Simulation summary

formula & space group & method & result & measured \\
\hline
Ba3Hf2O7 & Cmmm & HSE06+D3 & calculated minimum direct band gap 4.97 eV; volumetric mass density 7.88 g cm⁻³; energy above the lowest-energy combination of other phases 96 meV per atom & - \\
orthorhombic AlZnLi$_3$S$_4$ & #20 & r2SCANh & calculated minimum direct band gap 4.75 eV; volumetric mass density 2.40 g cm⁻³ & - \\
rock-salt SnTe & Fm-3m & HSE & calculated minimum direct band gap 0.17 eV & band gap = 0.18 eV (rock salt) \\
NaBiO2 & Pm & HSE06+D3 & calculated minimum direct band gap 0.64 eV; bandgap calculated with spin–orbit coupling (SOC) 0.53 eV; volumetric mass density 7.52 g cm⁻³; energy above the lowest-energy combination of other phases 78 meV per atom & - \\
double perovskite UZnBa$_2$O$_6$ & - & HSE & calculated minimum direct band gap 3.62 eV & - \\
monoclinic Se$_2$S$_6$I$_2$ & #15 & r2SCAN+rVV10 & calculated minimum direct band gap 1.83 eV & - \\
Cs₂ZnSiO₄ & Imm2 & r2SCANh & calculated minimum direct band gap 4.97 eV; volumetric mass density 4.12 g cm⁻³; energy above the lowest-energy combination of other phases 75 meV per atom & - \\
monoclinic V$_2$CuKO$_6$ & #15 & r²SCAN & calculated minimum direct band gap 0.86 eV & - \\
rhombohedral SrMgC$_2$O$_6$ & #148 & HSE & calculated minimum direct band gap 7.34 eV; volumetric mass density 3.33 g cm⁻³; energy above the lowest-energy combination of other phases 3 meV per atom & - \\
BaBiO2F & Cmcm & r2SCANh & calculated minimum direct band gap 4.27 eV; volumetric mass density 6.75 g cm⁻³; energy above the lowest-energy combination of other phases 127 meV per atom & - \\
monoclinic BiCaO$_2$Br & #11 & r2SCAN+rVV10 & calculated minimum direct band gap 3.67 eV & - \\
cubic ThPbO$_3$ & #221 & HSE & calculated minimum direct band gap 1.97 eV & - \\
cubic CdTl$_4$Cl$_6$ & #229 & HSEsol & calculated minimum direct band gap 3.75 eV; volumetric mass density 5.22 g cm⁻³; energy above the lowest-energy combination of other phases 43 meV per atom & - \\
tetragonal Cr$_2$KOF$_5$ & #123 & r2SCAN+U & calculated minimum direct band gap 2.13 eV & - \\
rhombohedral OsCrCd$_2$O$_6$ & #146 & r²SCAN & calculated minimum direct band gap 1.08 eV & - \\
orthorhombic RbClO$_4$ & - & r2SCAN+rVV10 & calculated minimum direct band gap 6.71 eV & - \\